Computed values

According to GFN1-xTB (tight binding), In3PAs2 (space group Cmc21, #36) (remark: without LO-TO splitting) has a highest-frequency Γ mode without LO–TO splitting of 335 cm⁻¹.
At the MACE-MPA-0+D3(BJ) (machine-learned potential) level, AsF4 (space group P1, #1) (under 1.5 GPa) (remark: without LO-TO splitting) shows a highest-frequency Γ mode without LO–TO splitting of 715 cm⁻¹.
According to CHGNet 0.3.0 (machine-learned potential), Ta2Co3Cu (space group R-3m, #166) (under +6.75% shear between [0001] and [1-100]) (remark: without LO-TO splitting) has a highest-frequency Γ mode without LO–TO splitting of 304 cm⁻¹.
At the DFT-PBEsol level, Mo4N3 (space group I4/mmm, #139) (lattice parameters set to Nb4N3 values) (remark: without LO-TO splitting) shows a highest-frequency Γ mode without LO–TO splitting of 551 cm⁻¹.
According to MACE-MPA-0 (machine-learned potential), YAlSbAsO8 (space group I-4m2) (remark: without LO-TO splitting) has a highest-frequency Γ mode without LO–TO splitting of 948 cm⁻¹.
According to MACE-MPA-0 (machine-learned potential), La2CoNiO6 (space group R-3) (+1.2% shear strain between [11-20] and [1-100]) (remark: without LO-TO splitting) has a highest-frequency Γ mode without LO–TO splitting of 387 cm⁻¹.
According to vdW-DF2, Mg2Al2Te4Se (space group P-3m1, #164) (-1% uniaxial strain parallel to [1-100]) (remark: without LO-TO splitting) has a highest-frequency Γ mode without LO–TO splitting of 370 cm⁻¹.
At the PET-OMat-S (machine-learned potential) level, TaCo2Ga (space group Fm-3m, #225) (remark: without LO-TO splitting) shows a highest-frequency Γ mode without LO–TO splitting of 207 cm⁻¹.
According to N12, CdSnPAs (space group I212121, #24) ((100) in-plane biaxial strain of +2%) (remark: without LO-TO splitting) has a highest-frequency Γ mode without LO–TO splitting of 318 cm⁻¹.
According to HISS, CdAl4Sb4S (space group R3m, #160) (remark: without LO-TO splitting) has a highest-frequency Γ mode without LO–TO splitting of 452 cm⁻¹.
According to DFT-HSE06, Sc2AlN3 (space group I4/mmm, #139) (+2.25% uniaxial strain parallel to [001]) (remark: without LO-TO splitting) has a highest-frequency Γ mode without LO–TO splitting of 715 cm⁻¹.
According to DFT-PBEsol, SrCu2Te2 (space group I4/mmm, #139) (remark: without LO-TO splitting) has a highest-frequency Γ mode without LO–TO splitting of 146 cm⁻¹.
According to DFT-HSE06, CdPdAu6 (space group I4/mmm) (remark: without LO-TO splitting) has a highest-frequency Γ mode without LO–TO splitting of 152 cm⁻¹.
At the DFT-PBEsol level, Sc2CuPdAl2 (space group C2/m) (remark: without LO-TO splitting) shows a highest-frequency Γ mode without LO–TO splitting of 421 cm⁻¹.
At the PET-OMat-S (machine-learned potential) level, SrIn2P2 (space group R-3m, #166) (remark: without LO-TO splitting) shows a highest-frequency Γ mode without LO–TO splitting of 269 cm⁻¹.
According to DFT-PBEsol, In2Ga2PAs3 (space group R3m, #160) (under 1 GPa) (remark: without LO-TO splitting) has a highest-frequency Γ mode without LO–TO splitting of 324 cm⁻¹.
At the DFT-r2SCAN level, Mg5S4Se (space group C2/m, #12) (remark: without LO-TO splitting) shows a highest-frequency Γ mode without LO–TO splitting of 321 cm⁻¹.
At the DFT-PBEsol level, ZnIn2SnN4 (space group I-42m, #121) (remark: without LO-TO splitting) shows a highest-frequency Γ mode without LO–TO splitting of 610 cm⁻¹.
According to MACE-MPA-0 (machine-learned potential), CsNaCdO2 (space group C2/m, #12) (remark: without LO-TO splitting) has a highest-frequency Γ mode without LO–TO splitting of 425 cm⁻¹.
At the PET-OMat-S (machine-learned potential) level, La2Ir2Ni (space group Immm, #71) ((001) in-plane biaxial strain of +4.5%) (remark: without LO-TO splitting) shows a highest-frequency Γ mode without LO–TO splitting of 167 cm⁻¹.
At the DFT-HSE06 level, Pb5Se4Te (space group C2/m, #12) (+0.75% uniaxial strain parallel to [001]) (remark: without LO-TO splitting) shows a highest-frequency Γ mode without LO–TO splitting of 134 cm⁻¹.
At the DFT-r2SCAN level, Rb5HBr3F (space group Cm) (remark: without LO-TO splitting) shows a highest-frequency Γ mode without LO–TO splitting of 541 cm⁻¹.
According to DFT-HSE06, BaCaN4 (space group C2, #5) ((001) in-plane biaxial strain of -3%) (remark: doubtful: the k-mesh, or the interpolation on it, may be too coarse; without LO-TO splitting) has a highest-frequency Γ mode without LO–TO splitting of 1681 cm⁻¹.
According to PET-OMat-S (machine-learned potential), HfV2N (space group P4/nmm, #129) (remark: without LO-TO splitting) has a highest-frequency Γ mode without LO–TO splitting of 510 cm⁻¹.
According to DFT-PBEsol, Ga7As3Sb4 (space group R3m, #160) (remark: without LO-TO splitting) has a highest-frequency Γ mode without LO–TO splitting of 253 cm⁻¹.
According to DFT-PBEsol, Mg6Hf2ZrIn3 (space group C2/m, #12) (remark: without LO-TO splitting) has a highest-frequency Γ mode without LO–TO splitting of 292 cm⁻¹.
As measured, unstrained SnS2 (P-3m1) has a highest zone-centre phonon of 339 cm⁻¹ (single crystal, room-temperature far-infrared reflectivity). At the HSE06+D3 level, 4H-SnS2 (space group P63mc) (+3.6% shear strain between [0001] and [1-100]) (remark: without LO-TO splitting) shows a highest-frequency Γ mode without LO–TO splitting of 371 cm⁻¹.
According to r2SCAN+D3(BJ), Pt5Se6Te4 (space group P3m1) (at 0.5 GPa) (remark: without LO-TO splitting) has a highest-frequency Γ mode without LO–TO splitting of 208 cm⁻¹.
According to rVV10, LuInSe2 (space group R3m, #160) (remark: without LO-TO splitting) has a highest-frequency Γ mode without LO–TO splitting of 161 cm⁻¹.
Experiment gives Ge (Fd-3m) a highest zone-centre phonon of 301 cm⁻¹ (Raman spectroscopy). According to GFN1-xTB (tight binding), 4H-germanium (remark: without LO-TO splitting) has a highest-frequency Γ mode without LO–TO splitting of 228 cm⁻¹.
When unstrained Si3N4 (P31c) is measured, the highest zone-centre phonon is 1034 cm⁻¹ (powder, Raman spectroscopy at room temperature). At the DFT-r2SCAN level, alpha-trisilicon tetranitride (under +6.75% shear between [0001] and [11-20]) (remark: without LO-TO splitting) shows a highest-frequency Γ mode without LO–TO splitting of 1044 cm⁻¹.
At the rev-vdW-DF2 level, boron monoselenide (space group R-3m, #166) (biaxially strained by +1.6% in the (0001) plane, cell otherwise fixed) (remark: doubtful: a control may not isolate what it is meant to, or may not be quite as described; without LO-TO splitting) shows a highest-frequency Γ mode without LO–TO splitting of 1023 cm⁻¹.